Calculated properties

TaMoC2 (No. 12), lattice parameters set to TaNbC2 values | PBE | calculated band gap: 0.00 eV
antimony sulphoiodide (SbSI) (No. 62), +2.25% [001] uniaxial strain, lateral dimensions fixed | LDA | calculated band gap: 1.39 eV; vs measured: unstrained SbSI (paraelectric orthorhombic Pnma): band gap = 1.89 eV (single crystal, 300 K, optical absorption spectroscopy)
InAl3N4 (Cm), on the lattice of GaAl3N4 | PBEsol | calculated band gap: 2.87 eV
ScInGa2O6 (R3) | HSEsol | calculated band gap: 4.47 eV
carbon dioxide (CO2) (No. 136) | PW91 | calculated band gap: 0.60 eV
BAl2Sb3 (No. 156) | vdW-DF-C09 | calculated band gap: 0.00 eV
orthorhombic GeS (Pnma) | HSE06 | calculated band gap: 1.73 eV; vs measured: band gap = 1.74 eV (orthorhombic, 4.2 K)
MgZnO2 (R-3m) | PBE+D3(BJ) | calculated band gap: 2.59 eV; vs measured: Mg0.5Zn0.5O (alloy): band gap = 4.5 eV (film, metastable solid solution)
CoNiGeSi (Pmm2), -3% biaxial strain in the (100) plane | rev-vdW-DF2 (remark: doubtful: it relaxed to a cell whose proportions differ from the given one's by over 8%) | calculated band gap: 0.00 eV
PbZr3O4F6 (No. 225), under 8 GPa | HSE06@PBE | calculated band gap: 4.06 eV
Ga2S2Se (No. 164) | r2SCAN+rVV10 | calculated band gap: 0.00 eV
ThRu2Pb2 (No. 139) | MS2 | calculated band gap: 0.00 eV
Sc2InN3 (No. 71) | HSE06 | calculated band gap: 2.26 eV
Mg3SSe2 (No. 156), -1.5% strain applied along the [11-20] axis | PBE0@PBE | calculated band gap: 4.15 eV
GeSiO4 (Cmmm), +1% biaxial strain in the (001) plane | PBE0@PBE | calculated band gap: 5.67 eV
NaZnHCl2 (Pmmm), at 15 GPa | LDA (VWN) | calculated band gap: 1.83 eV